{"formula": "P₂Sr₂Zn", "sg": "I4/mmm", "xc": "rev-vdW-DF2", "conduction-band effective mass [m₀]": 0.40}
{"formula": "As₂BGa₂Sb", "sg": "I4̄m2", "xc": "optB88-vdW", "remark": "doubtful", "density of states within about 0.2 eV of the Fermi energy [states/eV per atom]": 0.036}
{"formula": "Ge₂SiTa", "sg": "R3̄m", "xc": "PBE", "remark": "doubtful: it includes the strain energy of another functional's geometry", "E_f [eV atom⁻¹]": 0.29}
{"formula": "rock-salt ScAs", "sg": "Fm-3m", "xc": "PBEsol", "density of states within about 0.2 eV of the Fermi energy [states/eV per atom]": 0.137, "polycrystalline shear modulus in the Voigt-Reuss-Hill approximation [GPa]": 58.12, "isotropic Young's modulus in the Voigt–Reuss–Hill (VRH) scheme [GPa]": 144.4, "elastic constant C11 [GPa]": 215.2, "elastic constant C12 [GPa]": 32.20, "elastic constant C44 [GPa]": 42.53}
{"formula": "CaZn2Sb2", "sg": "P-3m1", "lab value": "volume = 25.50 Å³/atom (diffraction)", "xc": "r²SCAN", "volume [Å³/atom]": 25.5}
{"formula": "NbMoGe4", "sg": "P4/mmm", "xc": "PET-OMat-S (machine-learned potential)", "lowest zone-center optical phonon frequency (negative if imaginary) [cm-1]": 119.9}
{"formula": "CaF2-type cobalt disilicide", "case": "under 8 GPa pressure", "xc": "PBEsol", "e-ph coupling constant": 0.355, "electronic MFP λ_e (T = 300 K) [nm]": 11.97}
{"formula": "rock salt lead selenide", "sg": "Fm3̄m", "case": "uniaxial [001] strain of +1.2%", "lab value": "unstrained PbSe (Fm-3m): volume = 28.71 Å³/atom (diffraction)", "xc": "PET-OMat-S (machine-learned potential)", "volume [Å³/atom]": 30.3}